First-principles data

Compound; Symmetry; Functional; Volume per atom [Å³/atom]; lab value
Hg11Ca9O20; No. 2; r2SCAN0; 21.7; -
Mo3W3Cs2Se6; No. 174; r2SCAN+rVV10; 25.4; -
Al5CoTe3O18; No. 12; r²SCAN; 9.6; -
Cu3Na2Se3; No. 63; r2SCAN+rVV10; 21.7; -
Aurivillius-phase W2Bi2O9; No. 60; r²SCAN; 13.6; volume = 13.41 Å³/atom (298 K, diffraction)
Ga7ZnMo2; No. 166; r²SCAN; 20.0; -
AgVWO6; Cc; r²SCAN; 14.9; -
Co4Cu3NaO12; No. 204; r2SCANh; 8.6; -